Compound; measured; Functional; Cell volume per atom [Å^3/atom]
orthorhombic CuGeO3; volume 11.98 Å³/atom (diffraction); r2SCAN meta-GGA; 12.2